HSE06 run on hexagonal CuCo7 intermetallic (P-6m2) (remark: doubtful: the cell isn't fully relaxed) finished: mean atomic volume = 12.1 Å^3/atom
PBEsol run on 4H-GeC (P63mc) finished: low-frequency dielectric constant = 11.0
HSE06 run on SrCuSn (P63/mmc) finished: mean atomic volume = 27.7 Å^3/atom
PBEsol+D3(BJ) run on orthorhombic Ag2BiSbS2Cl4 (Amm2) finished: hole effective mass (harmonic mean over directions) = 0.800 m_0
PET-OMat-S (machine-learned potential) run on LiInGeSe4 (I-4) finished: mean atomic volume = 27.0 Å^3/atom
HSE06 run on monoclinic Hg3Sn3Se4Te2 (C2/m) finished: N(E) within ~0.4 eV of EF = 0.208 states/eV per atom
r2SCAN run on orthorhombic Y5As4Te (Immm) finished: mean atomic volume = 25.6 Å^3/atom
HSE06 run on tetragonal calcium bismuth oxide (Ca7Bi3O2) (I4/mmm), under biaxial strain of +2.4% in the (001) plane (remark: doubtful) finished: energy difference ΔE with respect to the unstrained lattice = 5.995 meV/atom
r2SCAN run on tetragonal Mg2STe (I-42d) finished: electron effective mass m* = 0.22 m_0
HSE06 run on hexagonal MgZnSn intermetallic (P63/mmc), using the MgZnGe cell parameters finished: calculated band gap = 0.00 eV
PBEsol run on tetragonal FeSn5 intermetallic (I4/mcm) (remark: without LO-TO splitting) finished: highest phonon wavenumber at q = 0 (without LO–TO splitting) = 145 cm-1
PBEsol run on tetragonal CdGa2GeAs4 (I-42m) finished: G_Hill = 34.68 GPa, VRH-averaged elastic modulus E = 88.44 GPa, elastic tensor component C11 = 98.34 GPa, elastic tensor component C12 = 49.51 GPa, elastic tensor component C13 = 49.96 GPa, elastic tensor component C33 = 94.02 GPa
MACE-MPA-0 (machine-learned potential) run on NaRuS3 (R-3) finished: mean atomic volume = 22.4 Å^3/atom
PBEsol run on monoclinic FeCoPtNi intermetallic (P2/m), under biaxial strain of +1% in the (100) plane finished: calculated band gap = 0.00 eV
PBEsol run on hexagonal strontium aluminum hafnium oxide (SrAl2HfO6) (P-6m2) finished: N(E) within ~0.2 eV of EF = 0.131 states/eV per atom
HSE06+D3 run on monoclinic C20H18 (C2), under biaxial strain of +1.2% in the (001) plane finished: calculated smallest direct gap = 4.151 eV, energy difference ΔE with respect to the unstrained lattice = -0.028 meV/atom, mean biaxial stress (tension positive) = 0.143 GPa
evGW@r2SCAN run on orthorhombic gallium telluride (Ga2Te5) (Cmc21), +0.8% [100] uniaxial strain finished: calculated band gap = 1.49 eV; vs lab value: Ga2Te5 (I4/m): smallest direct gap 1.36 eV (film, optical absorption corrected for scattering)
LDA run on orthorhombic AuAg2Sn2 intermetallic (Pmma) finished: E_form = 0.02 eV atom⁻¹
PBEsol run on rhombohedral Ru3Co2Al5 intermetallic (R-3m), under 3 GPa finished: N(E) within ~0.2 eV of EF = 0.658 states/eV per atom
r2SCAN+D3(BJ) run on C6H5IN2 (P-1) (remark: doubtful) finished: electron effective mass m* = 3.82 m_0
r2SCAN run on monoclinic Al4SSe5 (C2/m) finished: electron effective mass m* = 0.23 m_0
AM05 run on tetragonal Na3PO4 (I-42m) finished: calculated smallest direct gap = 4.298 eV
HSE06 run on InSO3H (P-1), on the lattice of InSeO3H finished: calculated smallest direct gap = 2.666 eV, median photon energy of the optical transitions = 9.003 eV
PET-OMat-S (machine-learned potential) run on orthorhombic hafnium indium silicide (Hf2InSi2) (Immm) finished: G_Hill = 53.40 GPa, VRH-averaged elastic modulus E = 138.9 GPa, Poisson's ratio νH in the Hill approximation = 0.300, aggregate compressional wave velocity VP = 4.444 km/s, polycrystalline shear wave velocity = 2.375 km/s, Debye temperature from elastic constants = 298.5 K